Bi4AsO4I [C2/m] by DFT-PBEsol → formation energy -0.91 eV per atom
TaVO5 [P21/m], external pressure of 6 GPa by DFT (r2SCAN) → volume 12.5 Å³ per atom [measured: TaVO5 (Pnma) at ambient pressure: volume 16.19 Å³/atom (diffraction)]
GaAl2As3 [Cm], Cm order with 39% unlike pairs by MACE-MPA-0 (machine-learned potential) → formation energy -0.44 eV per atom
ZrGeSi2O8 [C2] by HSE06@PBE → calculated smallest direct gap 6.466 eV
MnFePdNi [P4mm], shear strain of +3.38% between the [100] and [001] directions by DFT-PBEsol → density of states within about 0.2 eV of the Fermi level 0.731 states/eV per atom, mean Fermi velocity 3.412 10⁵ m/s, spin polarisation near the Fermi level -50.47 %, largest spin moment on one atom 3.452 μB, energy relative to the unstrained cell 4.816 meV/atom, shear stress 3.645 GPa
BiMn2ScO6 [R3], (0001)-plane biaxial strain: -2.4% by hybrid DFT (HSE06) → largest spin moment on one atom 4.354 μB
TaNbO5 [P2/m], (001)-plane biaxial strain: -1.5% by DFT-PBEsol → lattice constant a 6.688 Å, lattice constant b 3.798 Å, lattice constant c 7.713 Å, density 6.176 g/cm³, mean distance to the nearest neighbour 1.907 Å, shortest distance from O to its first shell of neighbours 1.852 Å
Pb3Hg2Te5 [C2/m] by vdW-DF-cx (remark: doubtful) → density of states within about 0.2 eV of the Fermi level 0.190 states/eV per atom